First-principles data

At the WC level, trigonal GeSi₃ [P3m1] (remark: doubtful) shows an electron effective mass m* of 0.26 m_e.
According to DFT-PBE, hexagonal close-packed Zn (-2.4% (0001) biaxial strain) has a ρ × λ parallel to the c axis of 8.480 10⁻¹⁶ Ω m².
At the DFT-PBEsol level, InAlNSb [P3m1] (remark: without LO-TO splitting) shows a maximum zone-center phonon frequency (no LO-TO splitting) of 657 1/cm.
At the PET-OMAD-S+D3(BJ) (machine-learned potential) level, trigonal BaMg₂Sb₂ [P3̄m1] (+0.8% (0001) biaxial strain) shows an average κL at 300 K of 6.363 W/m-K, a lattice thermal conductivity κ⊥ (normal to c) at 300 K of 6.295 W/m-K, a phonon thermal conductivity along the c-axis at 300 K of 6.499 W/m-K and an average lattice thermal conductivity of the isotopically pure crystal at 300 K of 6.470 W/m-K.
At the DFT (LDA) level, zinc-blende SiC (at 6 GPa) shows a hole conductivity effective mass (directional harmonic mean) of 0.522 m_e. When SiC (3C, F-43m) at ambient pressure is measured, the hole mass is 0.45 m_e.
At the WC level, cubic Na₂O [Fm3̄m] shows a theoretical bandgap of 1.9 eV.
At the PBE+D3 level, tetragonal MgCdTe₂ [P4̄m2] (remark: doubtful: it includes the strain energy of another functional's geometry) shows an enthalpy of mixing ΔH_mix from the F4̄3m end members CdTe and MgTe of -0.960 meV per atom.
At the DFT-PBEsol level, tetragonal NaZnSb [P4/nmm] (ε_biax = +2% in the (001) plane, all other strains zero) shows a ρ × λ parallel to the c axis of 349.6 10⁻¹⁶ Ω m² and an average of the two in-plane principal stresses (tension taken as positive) of 1.561 GPa.
According to DFT-PBEsol, beta-CsCl has a bulk modulus B0 of 15 GPa. Measurements on CsCl (CsCl structure, Pm-3m) find a bulk modulus of 17.3 GPa (300 K).
According to DFT-PBEsol, rhombohedral NaAsCO [R3m] has a theoretical bandgap of 2.8 eV.
According to DFT-PBE, cubic Sc₃InB [Pm3̄m] (at the lattice parameters of Sc₃InN) has a theoretical bandgap of 0.0 eV.
At the SCAN level, trigonal TaAl [P3̄m1] shows a DOS within ~0.2 eV of EF of 0.569 states/eV per atom and a ⟨vF⟩ of 4.457 10⁵ m/s.
According to DFT-PBEsol, rhombohedral AlBN₂ [R3m] (+1.5% (0001) biaxial strain) (remark: doubtful) has a hole conductivity effective mass (directional harmonic mean) of 0.783 m_e.
According to vdW-DF-cx, rock-salt BaS [Fm-3m] has an atomic volume of 32 Å³ per atom. As measured, it has a volume of 32.58 Å³/atom (diffraction).
At the optB88-vdW level, Ruddlesden-Popper Ba₂SnO₄ (under uniaxial strain of +1.6% in the [001] direction) (remark: doubtful) shows a hole conductivity effective mass (directional harmonic mean) of 1.355 m_e.
At the PET-MAD-S 1.6 (machine-learned potential) level, zinc-blende GaP [F-43m] shows an average κL at 300 K of 98.31 W/m-K and an average lattice thermal conductivity of the isotopically pure crystal at 300 K of 107.6 W/m-K. Experimentally, it has a thermal conductivity of 0.8 W/(cm K).
According to DFT-PBEsol, tetragonal YGaN₂ [P4̄m2] (remark: without LO-TO splitting) has a maximum zone-center phonon frequency (no LO-TO splitting) of 602 1/cm.
According to DFT-PBEsol, Heusler ScNi₂Al has an atomic volume of 13 Å³ per atom.
At the DFT-PBEsol level, rhombohedral NiAl₃ [R3̄m] shows an atomic volume of 14 Å³ per atom.
According to DFT-PBEsol, ZrTiN2 [P4/mmm] has a crystal density of 6.478 g cm⁻³, an average nearest-neighbor distance of 2.200 angstrom, an average nearest-neighbor distance around Ti (CN = 6) of 2.204 angstrom and an average nearest-neighbor distance around Zr (CN = 6) of 2.204 angstrom.
According to PET-OMAD-S (machine-learned potential), PbCl2 [Fm-3m] has an atomic volume of 28 Å³ per atom. As measured, PbCl2 (Pnma) has a volume of 25.91 Å³/atom (diffraction).
At the PET-OMAD-S (machine-learned potential) level, α-cristobalite SiO₂ (at 1.5 GPa) shows an atomic volume of 13 Å³ per atom. In experiments on SiO2 (P41212) at ambient pressure, the volume is 14.27 Å³/atom (296 K, diffraction).
According to PET-OMAD-S (machine-learned potential), hexagonal HfWRuC [P6̄m2] has a Hill-averaged shear modulus GH of 101.2 GPa, a Hill Young's modulus EH of 267.3 GPa, a C11 of 408.7 GPa, a C12 of 144.7 GPa, a C13 of 170.0 GPa and a C33 of 466.9 GPa.
According to LAK, rhombohedral KLaTe₂ [R3̄m] has an atomic volume of 40 Å³ per atom. Measurements on KLaTe2 (R-3m) find a volume of 38.36 Å³/atom (diffraction).